Simulation summary

Q: What does r2SCAN give for MoWC [Pnc2]?
A: The mean density of states in a window of roughly ±0.4 eV centred on EF is 0.504 states/eV per atom.

Q: What does r2SCAN+D3(BJ) give for monoclinic NbTe2 [C2/m] (-0.8% biaxial strain in the (001) plane)?
A: The mean density of states in a window of roughly ±0.2 eV centred on EF is 0.376 states/eV per atom, the strain energy per atom is 1.301 meV atom⁻¹ and the mean in-plane stress σ∥ (positive = tensile) is -0.859 GPa.

Q: What does TPSS give for ordered Ta₀.₅Nb₀.₅N [P4/mmm] (remark: doubtful)?
A: The mean density of states in a window of roughly ±0.2 eV centred on EF is 0.443 states/eV per atom and the average electron speed at the Fermi level is 8.095 10⁵ m/s.

Task: estimate the r2SCAN result for SnPb₆AlZr₁₀ [P-31m].
Answer: mean density of states in a window of roughly ±0.4 eV centred on EF 0.571 states/eV per atom

Task: estimate the PBEsol result for TiNb3Li4 [Im-3m] (-3% biaxial strain in the (111) plane, other dimensions held).
Answer: average distance from each atom to its closest neighbor 2.609 Å, minimum first-shell distance around Li 2.609 Å and largest Li–ligand distance in the first coordination shell 2.680 Å

Q: What does LDA give for AlBN₂ [Cm] ((100) biaxial strain, ε = +0.8%)?
A: The V/N is 8.9 Å³/atom.

Task: estimate the MACE-MPA-0 (machine-learned potential) result for ordered In₀.₅Al₀.₅N [Cm] ((001) biaxial strain, ε = +0.8%).
Answer: V/N 13.2 Å³/atom

Q: What does GLLB-SC give for PtSn₃S₈ [R-3m]?
A: The computed minimum direct band gap is 2.021 eV.

Q: What does HSE06@PBE give for CdZnSSe [Pmm2] (+2% biaxial strain in the (010) plane, other dimensions held)?
A: The computed minimum direct band gap is 1.665 eV.
In experiments on Cd0.5Zn0.5S0.5Se0.5 (wurtzite, P63mc), the band gap is 2.45 eV (film, 300 K, optical transmission).

Task: estimate the PBEsol result for CrCoSn2 [P2/m].
Answer: theoretical density 8.238 g/cm3, average distance from each atom to its closest neighbor 2.620 Å, unit-cell edge length a 5.233 Å, b 4.375 Å, cell parameter along the c axis 9.202 Å and β (conventional cell) 90.76 deg

Q: What does PET-OMat-S (machine-learned potential) give for KAs₄O₆I [P6/mmm] ((0001) biaxial strain, ε = +0.5%)?
A: The V/N is 20.0 Å³/atom.
As measured, unstrained KAs4O6I (P6/mmm) has a volume of 18.35 Å³/atom (diffraction).

Task: estimate the PBE+D3(BJ) result for Cu2CdSnO4 [P-3m1] (at 5 GPa) (remark: doubtful).
Answer: spin polarisation of the electronic states near the Fermi level -58.00 %